DFT results

## CsTiOSe in Pmm2
vdW-DF2 results
density of states within about 0.2 eV of the Fermi level: 0.411 states/eV per atom
mean Fermi velocity: 1.647 10⁵ m/s
spin polarisation near the Fermi level: 82.26 %
largest spin moment on one atom: 0.904 μB

## rhombohedral RuNi intermetallic in #166, +0.75% (0001) biaxial strain
AM05 results
density of states within about 0.2 eV of the Fermi level: 1.427 states/eV per atom
mean Fermi velocity: 3.493 10⁵ m/s

## hexagonal HfRuB (hafnium ruthenium boride) in #189, at the lattice parameters of HfFeB
optB88-vdW results
density of states within about 0.2 eV of the Fermi level: 0.304 states/eV per atom

## FeCoMn2 in Fm-3m, on the lattice of FeCoPd2
PBEsol results
remark: doubtful
density of states within about 0.2 eV of the Fermi level: 1.032 states/eV per atom
mean Fermi velocity: 2.325 10⁵ m/s
spin polarisation near the Fermi level: 81.32 %

## TaNb3P4 in Pm
PBE results
density of states within about 0.2 eV of the Fermi level: 0.701 states/eV per atom

## trigonal PbSi₂CGe₂ in #156, +1.6% (0001) biaxial strain
r2SCAN+rVV10 results
density of states within about 0.2 eV of the Fermi level: 0.218 states/eV per atom
energy relative to the unstrained cell: 5.101 meV/atom
mean in-plane stress, positive in tension: 2.870 GPa

## Co2PGe in P-6m2
LDA results
density of states within about 0.2 eV of the Fermi level: 0.574 states/eV per atom
mean Fermi velocity: 5.158 10⁵ m/s

## rhombohedral BeGeSb₂ in #160
PBE results
density of states within about 0.2 eV of the Fermi level: 0.135 states/eV per atom

## orthorhombic TaTi₂PdSi₄ (tantalum titanium palladium silicide) in #47
PBE+SOC results
density of states within about 0.2 eV of the Fermi level: 0.694 states/eV per atom

## trigonal ZrSiCSn in #156
PBE results
density of states within about 0.2 eV of the Fermi level: 0.541 states/eV per atom

## Bi2NbTe3 in P-3m1, on the lattice of Bi2SbTe3
LDA results
remark: doubtful
density of states within about 0.2 eV of the Fermi level: 1.233 states/eV per atom

## cubic Ru (ruthenium) in #225
PW91 results
density of states within about 0.2 eV of the Fermi level: 1.061 states/eV per atom
mean Fermi velocity: 6.953 10⁵ m/s

## tetragonal Cu₆PtGa intermetallic in #123, -3% (110) biaxial strain
PBE results
density of states within about 0.2 eV of the Fermi level: 0.358 states/eV per atom
energy relative to the unstrained cell: 15.95 meV/atom
mean in-plane stress, positive in tension: -6.258 GPa

## orthorhombic TaRuIrCo intermetallic in #47
TPSS results
density of states within about 0.2 eV of the Fermi level: 0.813 states/eV per atom
mean Fermi velocity: 3.942 10⁵ m/s

## fcc molybdenum
PBEsol results
density of states within about 0.2 eV of the Fermi level: 1.205 states/eV per atom
mean Fermi velocity: 5.620 10⁵ m/s

## rhombohedral ReSSe in #160
optB88-vdW results
density of states within about 0.2 eV of the Fermi level: 0.926 states/eV per atom
mean Fermi velocity: 2.579 10⁵ m/s
shear modulus (Hill average): 20.13 GPa
Young's modulus (Hill average): 52.14 GPa
elastic constant C11: 88.66 GPa
elastic constant C12: 12.49 GPa

## tetragonal TiCo₂Al intermetallic in #123, uniaxial strain ∥ [001]: -3%
PBEsol results
density of states within about 0.2 eV of the Fermi level: 0.679 states/eV per atom
mean Fermi velocity: 2.778 10⁵ m/s
spin polarisation near the Fermi level: 2.14 %
largest spin moment on one atom: 0.363 μB
energy relative to the unstrained cell: 6.605 meV/atom
uniaxial stress, positive in tension: -6.286 GPa
measured: unstrained TiCo2Al (Fm-3m): ordered moment = 0.35 μB (for Co)

## monoclinic Fe₂MnNi intermetallic in #10
PBEsol results
remark: doubtful
density of states within about 0.2 eV of the Fermi level: 1.313 states/eV per atom
mean Fermi velocity: 2.266 10⁵ m/s
spin polarisation near the Fermi level: 30.57 %
largest spin moment on one atom: 1.690 μB

## Fe7Pd in Cmmm, +2% uniaxial strain along [100]
r²SCAN results
density of states within about 0.2 eV of the Fermi level: 0.675 states/eV per atom
spin polarisation near the Fermi level: -61.20 %
largest spin moment on one atom: 2.930 μB

## hexagonal CrNbS₄ (chromium niobium sulfide) in #187
rVV10 results
remark: doubtful
density of states within about 0.2 eV of the Fermi level: 0.500 states/eV per atom
shear modulus (Hill average): 26.07 GPa
Young's modulus (Hill average): 67.26 GPa
elastic constant C11: 173.2 GPa
elastic constant C12: 57.36 GPa
elastic constant C13: 12.01 GPa

## Mo3NbC3Si in Immm, on the lattice of Ta3NbC3Si
LDA results
density of states within about 0.2 eV of the Fermi level: 0.752 states/eV per atom

## orthorhombic Ag₂CdTl intermetallic in #25, -3% strain along the [100] axis, no transverse cell relaxation
PBE results
density of states within about 0.2 eV of the Fermi level: 0.314 states/eV per atom
uniaxial stress, positive in tension: -2.587 GPa

## tetragonal CaHg₂Sb₂ (calcium mercury antimonide) in #139
r²SCAN results
density of states within about 0.2 eV of the Fermi level: 0.450 states/eV per atom

## Ni4SiGe3 in Pm
PBEsol results
density of states within about 0.2 eV of the Fermi level: 0.297 states/eV per atom

## monoclinic Au₄Pb₂P₃Sb in #8, uniaxial strain ∥ [100]: -1%
PBEsol results
density of states within about 0.2 eV of the Fermi level: 0.353 states/eV per atom
energy relative to the unstrained cell: 0.949 meV/atom
uniaxial stress, positive in tension: -1.227 GPa

## rhombohedral ErNbO₂ (erbium niobium oxide) in #166
PBEsol results
density of states within about 0.2 eV of the Fermi level: 1.727 states/eV per atom
mean Fermi velocity: 1.299 10⁵ m/s
spin polarisation near the Fermi level: -75.41 %
largest spin moment on one atom: 2.348 μB

## tetragonal Zr₅C₂N₃ in #139
revTPSS results
density of states within about 0.2 eV of the Fermi level: 0.264 states/eV per atom

## hexagonal Ba₂CuTe₃ (barium copper telluride) in #174
r²SCAN results
density of states within about 0.2 eV of the Fermi level: 0.960 states/eV per atom

## tetragonal TaCo₂Al intermetallic in #123
LDA results
density of states within about 0.2 eV of the Fermi level: 0.749 states/eV per atom
mean Fermi velocity: 3.593 10⁵ m/s

## Ni3Cu3Sn2 in R3m, at 1.5 GPa
WC results
density of states within about 0.2 eV of the Fermi level: 0.457 states/eV per atom

## tetragonal RhNiCu intermetallic in #107, +1% (001) biaxial strain
LDA results
density of states within about 0.2 eV of the Fermi level: 1.634 states/eV per atom
mean Fermi velocity: 2.256 10⁵ m/s
spin polarisation near the Fermi level: -18.52 %
largest spin moment on one atom: 0.433 μB

## cubic YN (yttrium nitride) in #225, at the lattice parameters of ScN
PW91 results
remark: doubtful
density of states within about 0.2 eV of the Fermi level: 0.044 states/eV per atom